Computed values

GGA-PBEsol gives titanium dioxide (anatase) a harmonic mean of the directional hole effective masses of 1.408 mₑ. In experiments on it, the hole mass is 0.8 m_e (anatase).
r²SCAN predicts that SnSi₅ (space group P3m1) has a formation energy of 0.11 eV per atom.
PET-OMAD-S (machine-learned potential) gives Al₅GaV₆ (space group C2/m) (remark: doubtful: it relaxed to a cell whose proportions differ from the given one's by over 8%) a G_Hill of 53.21 GPa and a VRH-averaged elastic modulus E of 142.7 GPa.
mBJ gives elpasolite InKCs₂F₆ (space group Fm-3m) ([110]–[001] shear strain: +3%) (remark: doubtful) a harmonic mean of the directional hole effective masses of 4.211 mₑ.
TPSS gives Ga3AlP2As2 (space group R3m) (remark: doubtful: it includes the strain energy of another functional's geometry) a formation energy of -0.40 eV per atom.
GGA-PBEsol predicts that Na₄H₃F (space group P4/mmm) ([110]–[001] shear strain: +1.5%) has a theoretical Eg (direct) of 4.556 eV.
r2SCAN+rVV10 gives sodium octafluoroprotactinate(V) (Na₃PaF₈) (space group I4/mmm) a theoretical Eg (direct) of 5.030 eV.
PET-OMat-S (machine-learned potential) gives CdMnTe₂ (space group P-3m1) a lowest optical-branch frequency at the BZ center (negative for an imaginary mode) of 57.90 cm-1.
MACE-MPA-0 (machine-learned potential) gives ordered Cd₀.₅Zn₀.₅O (space group P3m1) a cell volume per atom of 14.6 A^3/atom.
r2SCAN+D3(BJ) gives Sn5MgO6 (space group P4mm) (+2.25% biaxial strain in the (001) plane) a relative change in the (001) interplanar spacing of -2.212 %.
r2SCAN+rVV10 predicts that CoNi (space group Fd-3m) has a net magnetic moment μ of 1.26 μB per atom. In experiments on CoNi (alloy, Fm-3m), the saturation moment per atom is 1.235 μB (magnetic induction).
GGA-PBEsol predicts that Pb₂CGe (space group Pm) has a crystal density of 9.558 g/cc, an avg. NN distance rNN of 2.273 Å, a lattice parameter a of 7.818 Å, a b-axis lattice constant of 2.876 Å, a lattice parameter c of 7.855 Å and a conventional-cell β of 100.9 °.
LDA predicts that SnPbSe₃ (space group R3m) has a lowest optical-branch frequency at the BZ center (negative for an imaginary mode) of 39.82 cm-1.
PBE0 predicts that a two-dimensional crystal of ordered FeS₀.₅Se₀.₅ (uniaxial ε = -1.5% along the shortest lattice translation) has a theoretical band gap of 0.00 eV.
rSCAN gives SnNi₃PbS₂ (space group R-3m) (remark: doubtful: it includes the strain energy of another functional's geometry) a formation energy of -0.39 eV per atom.
TPSS predicts that barium hydride fluoride (BaHF) (space group F-43m) (remark: doubtful) has an effective mass of electrons of 1.55 mₑ.
GGA-PBEsol gives Zn₃CS (space group P3m1) a crystal density of 5.784 g/cc, an avg. NN distance rNN of 2.199 Å, a lattice parameter a of 3.574 Å, a lattice parameter c of 6.235 Å and an average distance from the S site to its 3 nearest neighbors of 2.384 Å.
GGA-PBE gives LuYO₃ (space group P3m1) ((0001) plane strained biaxially by -3%) a cell volume per atom of 13.1 A^3/atom.
GGA-PBE gives CoAl5 (space group R-3c) a cell volume per atom of 14.6 A^3/atom.
GGA-PBE predicts that CuZn3O4 (space group P3m1) (on the lattice of CdZn3O4) has a DOS within ~0.2 eV of EF of 0.458 states/eV per atom, a spin polarization near the Fermi level of -45.87 % and a maximum local spin moment of 0.331 μ_B.
SCAN gives half-Heusler SnPtTh a formation energy of -1.31 eV per atom.
optB88-vdW gives In₄P₃Cl₃ (space group P-1) ((001) plane strained biaxially by +2%) a DOS within ~0.2 eV of EF of 0.387 states/eV per atom, a strain-induced change in total energy of 4.095 meV/atom and a mean in-plane stress (negative in compression) of 1.158 GPa.
GGA-PBE predicts that AlLuLaScO₆ (space group R3) (remark: doubtful: it includes the strain energy of another functional's geometry) has a formation energy of -3.31 eV per atom.
GFN1-xTB (tight binding) gives boron arsenide (BAs) (space group P6₃/mmc) (remark: without LO-TO splitting) a highest optical phonon frequency at Γ of 864 cm-1. Experiment gives BAs (zinc blende, F-43m) a highest zone-centre phonon of 698 cm⁻¹ (single crystal, 294 K, Raman spectroscopy).
SevenNet-0 (machine-learned potential) gives orthorhombic cadmium metastannate a structural energy difference relative to the Cm form of -95.43 meV/atom.
MS2 predicts that Ga₄Mn (space group Im-3m) (uniaxial [110] strain of -3%) has a DOS within ~0.4 eV of EF of 0.247 states/eV per atom, a maximum local spin moment of 1.301 μ_B, a strain-induced change in total energy of 8.799 meV/atom and a stress along the uniaxial loading direction (positive for tension) of -5.499 GPa. Experimentally, Ga4Mn (Im-3m) has an ordered moment of 0.8 μB (for Mn, at 1.5 K, by neutron powder diffraction, on a polycrystal).
GW (G0W0 from PBE) predicts that rhombohedral cesium germanium chloride (in the CsGeBr₃ lattice) has a theoretical Eg (direct) of 3.476 eV.
PET-OMAD-S (machine-learned potential) predicts that AlNb₆P (space group Pm-3) (remark: without LO-TO splitting) has a highest optical phonon frequency at Γ of 299 cm-1.
PBE+U gives perovskite dysprosium orthoferrite a cell volume per atom of 11.5 A^3/atom. Experimentally, it has a volume of 11.31 Å³/atom (293 K, diffraction).
GGA-PBEsol gives ScNi2Se3F (space group P-6m2) a DOS within ~0.2 eV of EF of 0.551 states/eV per atom.
r2SCAN+rVV10 gives AlB₂N₂P (space group Amm2) a cell volume per atom of 12.9 A^3/atom.
GGA-PBE gives Rh₆Fe₃Y₄Si₅ (space group R-3m) a cell volume per atom of 15.8 A^3/atom.